First-principles data

According to PBEsol, full-Heusler Co2FeAl has a heat of formation of -0.3 eV per atom. Experiment gives Co2FeAl (alloy, Pm-3m) a formation enthalpy of -90 kJ/mol (298 K, high-temperature direct synthesis calorimetry).

According to PET-OMAD-S (machine-learned potential), orthorhombic ordered W0.5Mo0.5N [Imm2] (-0.8% (010) biaxial strain) has a volume of 10 Å3/atom.

According to PBE+D3, tetragonal Ca3Ga2O5Cl2 [I4/mmm] (ε_[110] = -2%, uniaxial) has a computed energy band gap of 2.6 eV.

At the PBE level, hexagonal ordered Ge0.75Si0.25 [P63mc] shows a heat of formation of 0.0 eV per atom.

At the r2SCAN level, trigonal GaAl2 [P-3m1] (+3% [0001] uniaxial strain, lateral dimensions fixed) shows a computed energy band gap of 0.0 eV.

At the HSE06@PBE level, a sheet of BiSbTe3 (+0.75% uniaxial strain in its plane, at right angles to a shortest lattice vector) shows a computed energy band gap of 1.2 eV.

At the PBEsol level, orthorhombic BeCd2PbSe4 [Pmm2] shows an effective mass of electrons of 0.18 m₀.

According to HSE06@PBE, monoclinic ordered Na0.75Li0.25NbO3 [C2] ((001) biaxial strain, ε∥ = +1.5%, ε⊥ = 0) has a computed min. direct gap of 5.792 eV.

At the PBEsol level, tetragonal Ba2ScNbO6 [P4/mmm] shows a volume of 14 Å3/atom.

At the PBEsol level, columbite TiO2 shows a compression modulus of 223 GPa. In experiments on it, the bulk modulus is 206 GPa (quasi-hydrostatic compression in a laser-heated diamond anvil cell).

At the PBE level, tetragonal Ba2TiPbO6 [P4/mmm] shows a heat of formation of -2.4 eV per atom.

At the CHGNet 0.3.0 (machine-learned potential) level, BaSnO2S [P4/mmm] (remark: without LO-TO splitting) shows an ω_max(Γ) of 453 1/cm.

According to GLLB-SC, trigonal ordered ZnS0.5Se0.5 [P3m1] (ordered, space group P3m1, 12% unlike pairs) has a computed energy band gap of 2.5 eV.

At the LDA level, Pb3CdSeTe3 [Pmmm] (-1.2% uniaxial strain along [010]) shows a volume of 29 Å3/atom.

At the PBE level, rhombohedral K4CdP2 [R-3m] shows a volume of 37 Å3/atom.

At the PBEsol level, tetragonal TaSbO5 [I4mm] shows a heat of formation of -1.9 eV per atom.